DFT-PBEsol gives Zn substituting for Al in InAlO3 [R3c] (1 in 8) a largest spin moment on one atom of 0.093 μB.
DFT-HSE06 gives CrMn2Te3 [P-1, No. 2] a largest spin moment on one atom of 4.335 μB.
DFT-PBEsol gives hexagonal perovskite RbNiCl3 (remark: not the ground state) a largest spin moment on one atom of 1.440 μB. As measured, it has an ordered moment of 1.2 μB (for Ni, neutron diffraction).
DFT-PBE gives Ba2H6CoO6 [P21/c, No. 14] a largest spin moment on one atom of 2.436 μB.
DFT-PBE predicts that neutral Fe on the Se site (FeSe) in marcasite-type FeSe2 (24-atom host supercell) has a largest spin moment on one atom of 2.364 μB.
DFT-PBE predicts that Mn3Sn [P63/mmc, No. 194] has a largest spin moment on one atom of 1.580 μB. Experiment gives Mn3Sn (P63/mmc) an ordered moment of 3 μB (for Mn, by neutron diffraction).
DFT-PBE predicts that Ti2FeCoO6 [R3] has a largest spin moment on one atom of 3.682 μB.
DFT-PBEsol predicts that a sheet of VCrO2Cl2 has a largest spin moment on one atom of 2.876 μB.
DFT-PBE gives the (110) surface of MnNi2 [I4/mmm, No. 139] (t_film = 9.3 Å) a largest spin moment on one atom of 3.752 μB.
LAK predicts that NiO [R-3m, No. 166] (at a (0001) biaxial strain of -3%) has a largest spin moment on one atom of 1.592 μB. In experiments on unstrained NiO (rhombohedral, R-3m), the ordered moment is 2 μB (for Ni, neutron diffraction).
revPBE gives WTi3O8 [C222] a largest spin moment on one atom of 0.244 μB.
DFT-PBEsol predicts that AgInFe4O8 [I-4m2] has a largest spin moment on one atom of 3.588 μB.